Simulation summary

CaO₉Sr₂Ti₃ (space group No. 123), at 4.5 GPa / rigid-ion Morse (force field) / average volume per atom 11.6 Å³/atom
βII-FeLi₂O₄Si / r²SCAN / magnetic moment per atom 0.50 μ_B/atom
O₄TaY (space group No. 115) / r²SCAN / formation energy -3.33 eV atom⁻¹; vs experiment: O4TaY (M' monoclinic, P2/c): formation enthalpy = -2067 kJ/mol (powder, 298 K, oxide melt solution calorimetry with literature oxide enthalpies)
HfO₈Sn₃ (space group No. 25) / HSE06@PBE / calculated VBM–CBM gap 2.86 eV